fluorite-type lutetium dihydride (Fm-3m, #225); PET-OMat-S (machine-learned potential); average volume per atom: 10.5 Å^3/atom; vs lab value: volume 10.62 Å³/atom (diffraction)
rhombohedral SrSb2Cr2O8 (R-3, #148); PBE+U; average volume per atom: 13.9 Å^3/atom
tetragonal Pb2HfTiO6 (P4/mmm, #123), at 20 GPa; GGA-PBE; average volume per atom: 12.2 Å^3/atom
monoclinic BNO4 (P21, #4), at 15 GPa; PET-OMAD-S (machine-learned potential); average volume per atom: 7.5 Å^3/atom
rhombohedral KSbO2 (R-3m, #166); MACE-MPA-0 (machine-learned potential); average volume per atom: 17.3 Å^3/atom
orthorhombic VNbO4 (Cmmm, #65), at 10 GPa; r²SCAN; average volume per atom: 10.6 Å^3/atom
cubic CsK3Cl4 (Pm-3m, #221); r²SCAN; average volume per atom: 34.6 Å^3/atom
tetragonal PtCd2Zn (P4/mmm, #123), -1% uniaxial strain along [001]; LDA; average volume per atom: 16.8 Å^3/atom
trigonal TiGeSi2O8 (P3m1, #156), at 5 GPa; rigid-ion Morse (force field); average volume per atom: 18.7 Å^3/atom
CuAu-I GaAlAs2, -0.5% biaxial strain in the (001) plane; GFN1-xTB (tight binding); average volume per atom: 22.7 Å^3/atom
tetragonal Mg4ZnSe5 (I4/m, #87); MACE-MPA-0 (machine-learned potential); average volume per atom: 20.5 Å^3/atom
orthorhombic SiGe (Pmma, #51); GFN1-xTB (tight binding); average volume per atom: 23.1 Å^3/atom
CdHgZnSe3 (P3m1); GGA-PBE; average volume per atom: 28.3 Å^3/atom
monoclinic K2Co2Nb4O13 (C2/m, #12); PBE+U; average volume per atom: 14.4 Å^3/atom
MoSi2C3 (P3m1), +0.5% biaxial strain in the (0001) plane; GGA-PBEsol; average volume per atom: 11.2 Å^3/atom
trigonal Mg8S7Se (P3m1, #156); PET-OMAD-S (machine-learned potential); average volume per atom: 23.0 Å^3/atom